DFT results

A15 Ti₃Ir in Pm3̄n by DFT (r2SCAN) -> unit-cell edge length a 4.996 Å, crystal density 8.944 g/cm3, mean nearest-neighbour (NN) spacing 2.572 Å, minimum distance from Ti to its nearest neighbors 2.498 Å, longest Ti–X distance (X = first-shell neighbor) 3.059 Å; vs measured: a = 5.012 Å (experimental value quoted from ICSD 641115)